Computed values

r2SCAN meta-GGA gives Ca3SbBrCl2 (space group P4/mmm, no. 123) a ΘD (elastic) of 288.9 K.
HSE06 hybrid DFT predicts that 4H-SiC (space group P63mc) has a ΘD (elastic) of 1190 K. In experiments on it, the Debye temperature is 1300 K (4H, 300 K).
DFT (PBEsol) predicts that MgSbTe2I (space group C2/m, no. 12) has a ΘD (elastic) of 177.1 K.
PET-MAD-S 1.6 (machine-learned potential) gives Mo5Ti3 (space group P4/mmm, no. 123) a ΘD (elastic) of 346.3 K.
DFT (PBEsol) gives LiBaSeF (space group P4/nmm, no. 129) a ΘD (elastic) of 281.3 K.
DFT-LDA gives HgLiRbTe2 (space group I-4m2, no. 119) a ΘD (elastic) of 149.0 K.
PET-OMAD-S (machine-learned potential) predicts that BiAgNa2S4 (space group P2, no. 3) has a ΘD (elastic) of 229.4 K.
r2SCAN meta-GGA predicts that AlRu5W2 (space group Amm2, no. 38) has a ΘD (elastic) of 379.2 K.
DFT (PBEsol) predicts that Hf2ScRbO6 (space group P4/mmm, no. 123) has a ΘD (elastic) of 474.5 K.
DFT (PBEsol) gives CoTi2Sb (space group P21/m, no. 11) (at the lattice parameters of Zr2CoSb) a ΘD (elastic) of 297.3 K.
DFT (PBEsol) predicts that Al4Ga2P3As3 (space group P3m1, no. 156) has a ΘD (elastic) of 408.1 K.
r2SCAN meta-GGA gives SnTa2 (space group I4/mmm, no. 139) a ΘD (elastic) of 316.9 K.
DFT (PBEsol) gives VNb2SiGe5 (space group C2, no. 5) a ΘD (elastic) of 526.1 K.
DFT (PBEsol) gives Pd3CaGe (space group Imma, no. 74) a ΘD (elastic) of 259.0 K.
GFN1-xTB (tight binding) gives Al2Ga4P3As3 (space group Pm, no. 6) a ΘD (elastic) of 334.9 K.
r2SCAN meta-GGA predicts that NiSi (space group C2/m) has a ΘD (elastic) of 575.7 K. Experimentally, NiSi (Pnma) has a Debye temperature of 497 K (single crystal, calorimetric, T^3 term of the low-temperature specific heat).